Computed values

Calculations on a HfPdSi(010) slab in P21/m (7.8 Å film) with HSE12s (remark: doubtful: it includes the strain energy of another functional's geometry) yield a surface energy of 2.4 J/m2. With SOGGA, we obtain for a GaHf6P2(10-10) slab in P-62m (6.2 Å film) (remark: doubtful: it includes the strain energy of another functional's geometry) a surface energy of 2.2 J/m2. Calculations on W3As5Br in C2/m (close pair) with r2SCAN+rVV10 (remark: doubtful: it includes the strain energy of another functional's geometry) yield an interaction energy of the pair (negative for attraction) of -1.541 eV. With DFT-PBEsol, we obtain for CeCuLaO4 in Cmcm (remark: doubtful) a density of states within about 0.4 eV of the Fermi level of 1.101 states/eV per atom. Calculations on Al3Fe2Mn in P2/m with DFT-PBEsol yield a density of states within about 0.4 eV of the Fermi level of 0.918 states/eV per atom, a spin polarisation near the Fermi level of -49.22 % and a largest spin moment on one atom of 2.227 μB. Calculations on Mn on the Mo site (Mn(Mo)) in Mo3RbS3 in P63/m (16.7% Mn) with DFT-r2SCAN yield a lattice constant a of 9.069 Å, a lattice constant c of 4.376 Å, a mean distance from the doped site to its 10 nearest neighbours of 2.580 Å and a change in volume per atom of -1.413 %. As measured, Cu2H3KO10S2 (C2/m) has a = 8.955, b = 6.265, c = 7.628 Å (diffraction, on the paper's own axes). Calculations on Cu2H3KO10S2 in C2/m with DFT-r2SCAN yield a lattice constant a of 8.958 Å, a lattice constant b of 6.248 Å and a lattice constant c of 7.708 Å. With revPBE0, we obtain for a neutral Ge vacancy (site 2 of 3) in SiGe in P-6m2 (36-atom cell) (remark: doubtful: the moment doesn't fit the electron count, so bands are partly filled on this k-mesh) a calculated gap between filled and empty levels of 0.000 eV, a net spin moment of the cell of 2.5 μB and a largest spin moment on one atom of 0.228 μB. With HISS+SOC, we obtain for B on the Ga site (B(Ga)) (site 1 of 3) in Ga6InSb7 in P1 (1 in 12) a calculated widest gap near the Fermi level of 0.924 eV and a calculated gap between filled and empty levels of 0.924 eV. Calculations on the (010) surface of MgCoGa2 in P21/c (3.6 Å film) with TM (remark: doubtful: it includes the strain energy of another functional's geometry) yield a surface energy of 1.6 J/m2. Calculations on IrRu2W in Cmcm with DFT-r2SCAN yield a volume of 14 Å³/atom. With SG4, we obtain for the (010) surface of Sr2YSbO6 in P21/c (8.8 Å film) an ionization energy of 5.5 eV. Calculations on CoMoRu5 in P3m1 with DFT-r2SCAN (remark: doubtful) yield a bulk modulus of 293 GPa. Calculations on the (100) surface of CaLa2Ni2 in Cmmm (8.3 Å film) with DFT-HSE06 yield a calculated band gap of 0.0 eV. Calculations on TlCoBiCl6 in P312 with DFT-PBEsol yield an elastic constant C44 of 8.30 GPa, a largest spin moment on one atom of 2.479 μB, a Poisson's ratio (Hill average) of 0.342, a longitudinal speed of sound in a polycrystal of 2.605 km/s, a transverse speed of sound in a polycrystal of 1.278 km/s and an elastic Debye temperature of 138.6 K. Calculations on MgO4Sn3 in C2/m with rVV10 (remark: doubtful) yield a hole mass (harmonic mean over directions) of 1.174 m_e.